* C16H28CuN2O2 [C2/c], -2.25% biaxial strain in the (100) plane: r2SCAN+D4 volume 9 Å³/atom; vs measured: unstrained C16H28CuN2O2 (C2/c): volume 9.14 Å³/atom (173 K, diffraction)